{"formula": "ordered Zn2Se0.5S0.5Po", "sg": "I-4, no. 82", "case": "+3% axial strain in the [110] direction", "xc": "r²SCAN", "volume [Å³/atom]": 26.2}
{"formula": "TaW5Mo2", "sg": "I4/mmm, no. 139", "xc": "AM05", "volume [Å³/atom]": 15.8}
{"formula": "D019 Fe3Sn", "case": "(0001) biaxial strain, ε = +2.4%", "xc": "DFT-LDA", "volume [Å³/atom]": 13.1, "observed": "unstrained Fe3Sn (P63/mmc): volume 13.98 Å³/atom (diffraction)"}
{"formula": "KYSe2", "sg": "R-3m", "xc": "PET-OMat-S (machine-learned potential)", "volume [Å³/atom]": 29.6}
{"formula": "AuBiOTe", "sg": "Cmme, no. 67", "case": "under 4.5 GPa", "xc": "PET-MAD-S 1.6 (machine-learned potential)", "volume [Å³/atom]": 20.8}
{"formula": "FeZn5", "sg": "R32, no. 155", "xc": "r²SCAN", "remark": "not the ground state", "volume [Å³/atom]": 13.6}
{"formula": "TaNb2N", "sg": "Cmmm, no. 65", "xc": "MS1", "volume [Å³/atom]": 14.8}
{"formula": "CaCo3ZnAl", "sg": "P2/m, no. 10", "xc": "GGA-PBEsol", "volume [Å³/atom]": 14.6}
{"formula": "ordered AlP0.625Sb0.375", "sg": "Pm, no. 6", "case": "(010) biaxial strain, ε = +0.75%", "xc": "HSE", "volume [Å³/atom]": 23.7}
{"formula": "InZn5", "sg": "P4/mmm, no. 123", "xc": "optB88-vdW", "volume [Å³/atom]": 17.4}
{"formula": "Ti2BiSb3", "sg": "Fmm2", "xc": "PET-MAD-S 1.6 (machine-learned potential)", "volume [Å³/atom]": 22.5}
{"formula": "Cr2W", "sg": "Fmmm", "xc": "GGA-PBEsol", "volume [Å³/atom]": 12.8}
{"formula": "ilmenite NaNbO3", "case": "(0001) biaxial strain, ε = +1%", "xc": "SevenNet-l3i5 (machine-learned potential)", "volume [Å³/atom]": 13.7, "observed": "unstrained NaNbO3 (R-3): volume 12.83 Å³/atom (diffraction)"}
{"formula": "TiRh2", "sg": "P63/mmc, no. 194", "xc": "SevenNet-0 (machine-learned potential)", "volume [Å³/atom]": 14.7}
{"formula": "SrRh2B2N", "sg": "I4/mmm, no. 139", "xc": "HSE", "volume [Å³/atom]": 12.4}
{"formula": "Zn3HgS4", "sg": "P-43m", "xc": "Stillinger-Weber (force field)", "volume [Å³/atom]": 21.2}